First-principles data

Task: estimate the HSEsol+SOC result for zinc tin antimonide (I-42d, no. 122) ((110) in-plane biaxial strain of -1%).
Answer: calculated band gap 0.4 eV
Experiment gives unstrained ZnSnSb2 (chalcopyrite, I-42d) a band gap of 0.4 eV.

Task: estimate the HISS result for niobium monocarbide (P63/mmc, no. 194).
Answer: calculated band gap 0.0 eV
Experimentally, NbC (NaCl type, Fm-3m) has a band gap of 0 eV (a metal, no gap).

Q: What does GLLB-SC give for scandium oxychloride (Pmmn, no. 59)?
A: The calculated band gap is 7.3 eV.

Task: estimate the DFT-PBEsol result for Sn2Si4C3Ge3 (Pmm2, no. 25).
Answer: calculated band gap 0.0 eV

Q: What does GW (G0W0 from r2SCAN) give for KBaP (F-43m) (+1.2% biaxial strain in the (110) plane)?
A: The calculated band gap is 1.9 eV.

Task: estimate the evGW0@r2SCAN result for AlCdCuSe3 (Cm, no. 8) (in the unit cell of CuCdAlS3).
Answer: calculated band gap 1.8 eV

Q: What does DD-r2SCANH give for ZnBa2TeO6 (R-3m, no. 166)?
A: The calculated band gap is 5.0 eV.
Experimentally, ZnBa2TeO6 (R-3m) has a band gap of 3.52 eV (12-layer polytype, powder, UV-visible absorption).

Q: What does DFT (r2SCAN) give for SnGaCa (P63/mmc, no. 194) (at p = 3 GPa)?
A: The calculated band gap is 0.0 eV.

Task: estimate the SOGGA result for AlAg2Ti (Fm-3m, no. 225) (in the unit cell of TiCu2Al).
Answer: calculated band gap 0.0 eV

Task: estimate the vdW-DF-cx result for Ir4Mg2SrSi4 (I-42m, no. 121).
Answer: calculated band gap 0.0 eV

Q: What does AK13 give for MgHF (Cmmm, no. 65)?
A: The calculated band gap is 7.7 eV.

Task: estimate the evGW0@PBEsol result for Hf2ZrGeO8 (Cmmm).
Answer: calculated band gap 4.4 eV

Q: What does hybrid DFT (HSE06) give for In2S3 (R-3c) (+1% uniaxial strain along [11-20], other dimensions held)?
A: The calculated band gap is 1.4 eV.
In the lab, unstrained In2S3 (β, I41/amd) shows a band gap of 2.0 eV.

Task: estimate the DFT (LDA) result for Sc2SeTe2 (R-3m, no. 166) ((0001) in-plane biaxial strain of +0.8%).
Answer: calculated band gap 0.2 eV

Task: estimate the PBEsol+D3 result for GaIn2P2As (I4mm, no. 107).
Answer: calculated band gap 0.0 eV

Q: What does mBEEF give for Ni3Fe (I4/mmm, no. 139)?
A: The calculated band gap is 0.0 eV.

Task: estimate the DD-r2SCANH result for ordered K0.5Na0.5TlCl4 (I-4, no. 82) (uniaxial strain ε = -1% along [100]).
Answer: calculated band gap 4.9 eV

Task: estimate the HSE06+D3(BJ) result for AsS (C2/m) (remark: doubtful).
Answer: calculated band gap 0.6 eV
Experiment gives AsS (realgar, P21/c) a band gap of 2.5 eV.

Q: What does hybrid DFT (HSE06) give for HfNi3 (Pmmn)?
A: The calculated band gap is 0.0 eV.

Q: What does rMS-RPBEl give for W2NbS4Se2 (P-3m1, no. 164)?
A: The calculated band gap is 0.0 eV.

Q: What does WC give for Bi2Au3KRb2 (R-3m, no. 166)?
A: The calculated band gap is 1.1 eV.

Q: What does hybrid DFT (HSE06) give for ordered Hf0.25Ti0.75O2 (Immm, no. 71) (uniaxial strain ε = +0.8% along [100])?
A: The calculated band gap is 3.5 eV.

Q: What does DFT (r2SCAN) give for PtCe (Cmcm, no. 63) (uniaxial strain ε = +1.2% along [100])?
A: The calculated band gap is 0.0 eV.
Experiment gives unstrained PtCe (CrB type, Cmcm) a band gap of 0 eV (a metal, no gap).

Q: What does hybrid DFT (HSE06) give for ZnRbK3P2 (R3m, no. 160)?
A: The calculated band gap is 1.6 eV.